DD-r2SCANH with spin-orbit coupling predicts that C-type yttrium(III) oxide has a calculated band gap of 6.8 eV. In experiments on it, the band gap is 5.6 eV (cubic). r²SCAN gives DyHfB4 [P6/mmm] a formation energy of -0.9 eV/atom. r2SCAN+rVV10 gives SrYScTe4 [P2/m, no. 10] a volume of 34 Å³/atom. r2SCAN+rVV10 gives RbMg4P3 [R-3m, no. 166] a density of 2.40 g/cm³, an energy above competing phases of 35 meV/atom and a cohesive energy of 3.12 eV/atom. r2SCAN+DMFT at 600 K with no U on the anions predicts that BaNiN [Pnma, no. 62] has a weight of the conductivity under 0.5 eV by DMFT, as a share of the bands' of 87 %, a daylight transmittance of a metal's 10 nm film by DMFT of 63 %, a solar absorptance of a flat surface by DMFT of 67.6 %, an absorption coefficient at 5000 nm by DMFT of 16.4 per μm, a reflectance at 5000 nm by DMFT of 66 % and a paramagnet's gap in DMFT's optics of 0.0 eV. r2SCAN+rVV10 gives Sc2SbTe [R-3m, no. 166] a shear modulus of 42 GPa and a Young's modulus of 104 GPa. r2SCAN, for the best-conducting or the mean polarisation predicts that NaLi6Cu6 [Immm] has an energy of the lowest plasmon for the best-conducting or the mean polarisation of 8.17 eV. the RPA on a second structure type (on r2SCAN's orbitals) gives rock-salt scandium monobismuthide [Fm-3m, no. 225] (type: NiAs) a relative energy of the NiAs-type form by the RPA of -33 meV per atom. Meep, on r2SCAN predicts that Cu3Si [P63/mmc] has a wire-grid extinction ratio at 365 nm of 26.8 dB and a wire-grid transmittance at 365 nm of 67 %. HSE predicts that GdRhTe [F-43m, no. 216] (temperature: 300) (remark: without scattering by spins, k-mesh untested) has a lattice thermal conductivity in its best direction at 300 K by the Boltzmann equation in HSE06 of 6.02 W/(m K), a mean lattice thermal conductivity with one isotope of each element at 300 K by the Boltzmann equation in HSE06 of 6.16 W/(m K), a lattice thermal conductivity along a at 300 K by the Boltzmann equation in HSE06 of 6.02 W/(m K), a lattice thermal conductivity along b at 300 K by the Boltzmann equation in HSE06 of 6.02 W/(m K) and a lattice thermal conductivity along c at 300 K by the Boltzmann equation in HSE06 of 6.02 W/(m K). r²SCAN gives Rb3DyNb2O8 [P-3m1, no. 164] a formation energy of -2.8 eV/atom. r²SCAN gives MgMo2O4 [I-4m2, no. 119] a density of 6.23 g/cm³, an energy above competing phases of 154 meV/atom and a cohesive energy of 5.58 eV/atom. r²SCAN predicts that NbMoGaC [P63mc, no. 186] has a formation energy of -0.4 eV/atom. r2SCAN+rVV10 predicts that Ag2HgI4 (silver tetraiodomercurate(II)) [P-42m, no. 111] (remark: without LO-TO splitting) has a highest zone-center phonon of 125 cm-1. r²SCAN gives the (100) surface of CuCo4S8 [F-43m] (no spin) a surface energy of 0.5 J/m2. HSE06, intrinsic part, bands filled at 300 K predicts that zinc-blende BePo [F-43m] has a spin Hall conductivity in HSE06 of -8 ħ/e S/cm and a spin Hall conductivity in HSE06 with the spin along its own flow of 0 ħ/e S/cm. r²SCAN gives CdInAsS [Pmn21, no. 31] a shear modulus of 23 GPa and a Young's modulus of 60 GPa. r²SCAN gives the (001) surface of Hf2AlSi [Amm2] a surface energy of 2.2 J/m2. r²SCAN gives In7AlAs8 [F-43m] a bulk modulus of 60 GPa. r2SCAN+U gives NiTe2O5 [Pnma, no. 62] a calculated Kane energy of the transition across the least direct gap of 0.50 eV, a calculated height of the onset of absorption above the band gap of 0.06 eV, a birefringence at 589 nm of 0.176 and a refractive index at 589 nm of 2.33. r²SCAN gives AgZnGaSe3 [C2221, no. 20] (temperature: 300) a lattice thermal conductivity in its best direction at 300 K by the Boltzmann equation in r2SCAN of 1.80 W/(m K), a mean lattice thermal conductivity with one isotope of each element at 300 K by the Boltzmann equation in r2SCAN of 1.59 W/(m K), a share of the heat-carrying phonons' scattering that is by four-phonon collisions at 300 K by the Boltzmann equation in r2SCAN of 26.2 %, a free path beyond which half of the heat is carried at 300 K by the Boltzmann equation in r2SCAN of 28.0 nm, a lattice thermal conductivity along a at 300 K by the Boltzmann equation in r2SCAN of 1.31 W/(m K) and a lattice thermal conductivity along b at 300 K by the Boltzmann equation in r2SCAN of 1.63 W/(m K). HSE06 with spin-orbit coupling where it matters gives CoPSe (cobalt phosphoselenide) [Pbca, no. 61] an electron effective mass of 1.10 m_e. anisotropic Eliashberg theory in r2SCAN gives Sc6MgRu5 [Immm, no. 71] a superconducting temperature by anisotropic Eliashberg theory in r2SCAN, with any correction for spin-orbit coupling of 0.0 K. r2SCAN+rVV10 predicts that BaAg2GeTe4 [I222, no. 23] has a formation energy of -0.6 eV/atom. r2SCAN, of the electrons alone, at long wavelengths predicts that CaCdF4 [I41/amd, no. 141] has a birefringence of 0.002 and a refractive index of 1.551. HSE gives chalcopyrite ZnSiAs2 [I-42d] a complexity factor of the electrons in HSE06 of 2, an electron mass in HSE06, in the lightest direction of 0.30 mₑ, an electron mass in HSE06, in the heaviest direction of 0.55 mₑ, a least vertical distance from the electrons' band to the next, near its edge, in HSE06 of 0.15 eV, an assured complexity factor of the electrons in HSE06 of 1.3 and an assured density-of-states mass of the electrons in HSE06 of 0.43 mₑ. r2SCAN, intrinsic part, bands filled at 300 K gives Pt7Ga [Fm-3m, no. 225] a spin Hall conductivity in r2SCAN with the spin along its own flow of 0 ħ/e S/cm and a spin Hall conductivity in r2SCAN of 1227 ħ/e S/cm. r²SCAN gives YPd5Hg2 [I4/mmm, no. 139] a formation energy of -0.5 eV/atom. G0W0 from HSE06 with spin-orbit coupling predicts that Co2Si-type distrontium germanide has an inversion energy by G0W0 (negative if inverted) of 1.13 eV and a margin of the class by G0W0 of 1.13 eV. r2SCAN+U predicts that Ba2Ni(OH)6 [P21/c] has a density of 4.57 g/cm³ and an energy above competing phases of -11 meV/atom. HSE gives Na2TiF6 (disodium hexafluorotitanate) [P321, no. 150] a volume of 14 Å³/atom. Experimentally, Na2TiF6 (P-3m1) has a volume of 13.93 Å³/atom (diffraction). r2SCAN+D4 predicts that BiSb2Te3 [P-3m1, no. 164] has a width of the hyperbolic range of photon energy of 0.00 eV, a chroma C* of 3, a lightness L* of 87, a redness a* of 0.00, a yellowness b* of -3 and a share of sunlight that a flat surface absorbs of 35 %.